Calculated properties

When Cd3Al3Sb3SO2 (space group Cm) is calculated with LDA (remark: doubtful: it includes the strain energy of another functional's geometry), the formation enthalpy is -0.7 eV atom⁻¹. We ran PBEsol on Hf3NbC4 (space group No. 221) (lattice parameters set to Hf3ZrC4 values) and found that its N(E) within ~0.2 eV of EF is 0.208 states/eV per atom. When Sr2AuP (space group R3m) is calculated with r2SCAN, the softest optical mode frequency at q = 0 (negative if unstable) is 56.57 cm⁻¹, the Tr(κL)/3 at 300 K is 1.199 W/m-K, the κL (⊥ c, 300 K) is 1.326 W/m-K, the lattice thermal conductivity in the c direction at 300 K is 0.944 W/m-K and the mean κ_lat of the monoisotopic crystal at T = 300 K is 1.199 W/m-K. When CuGaC4N4 (space group No. 215) (+0.75% [111] uniaxial strain) is calculated with r2SCAN, the static dielectric constant κ is 3. We ran SevenNet-l3i5 (machine-learned potential) on Ba4As2ClBr (space group No. 10) and found that its softest optical mode frequency at q = 0 (negative if unstable) is 46.58 cm⁻¹. In the lab, unstrained TiSi2 (Fddd) shows a volume of 14.14 Å³/atom (diffraction). We ran PBEsol on C49 TiSi2 (space group Cmcm) (+1.5% uniaxial strain along [001]) and found that its average volume per atom is 14 Å^3/atom. We ran LDA on Ca2BiBr (space group No. 166) (+1% [0001] uniaxial strain) and found that its E(ε) − E(0) is 0.286 meV per atom and its tension-positive uniaxial stress is 0.306 GPa. When FeSi (space group Pm-3m) (-1% biaxial strain in the (111) plane) is calculated with PBEsol, the average volume per atom is 10 Å^3/atom. When SnHg3ZnTe5 (space group No. 160) is calculated with r2SCAN, the mh* (harmonic average over directions) is 0.421 m0. When dipotassium ditelluride (space group No. 55) ((001) plane strained biaxially by -2.4%, remaining dimensions unchanged) is calculated with PBEsol (remark: without LO-TO splitting), the highest phonon wavenumber at q = 0 (without LO–TO splitting) is 150 cm⁻¹. We ran PBEsol on Pt3Pd (space group No. 139) (+1.5% (001) biaxial strain) (remark: without LO-TO splitting) and found that its highest phonon wavenumber at q = 0 (without LO–TO splitting) is 207 cm⁻¹. When BaRhIrSn2 (space group No. 119) is calculated with PBEsol, the N(E) within ~0.2 eV of EF is 0.414 states/eV per atom, the arithmetic mean of the Voigt and Reuss shear moduli is 40.11 GPa, the aggregate Young's modulus Y (VRH) is 102.7 GPa, the elastic constant C11 is 136.8 GPa, the elastic constant C12 is 61.83 GPa and the elastic constant C13 is 55.97 GPa.